Computed values

PBEsol gives ordered LiTa₀.₅Nb₀.₅O₃ in R3, No. 146 (+1.2% axial strain in the [0001] direction) an atomic volume of 10.5 Å3/atom.

In the lab, Ag3Sn (Pmmn) shows a volume of 18.49 Å³/atom (diffraction). PET-MAD-S 1.6 (machine-learned potential) gives ε-Ag₃Sn an atomic volume of 18.9 Å3/atom.